Zr9Ni11 (I4/m): calculated and measured properties

### Volume
| source | value | notes |
|---|---|---|
| r2SCAN meta-GGA | 15.87 Å³/atom | calculated |
| GGA-PBE | 16.15 Å³/atom | calculated |
| experiment | 16.13 Å³/atom | diffraction |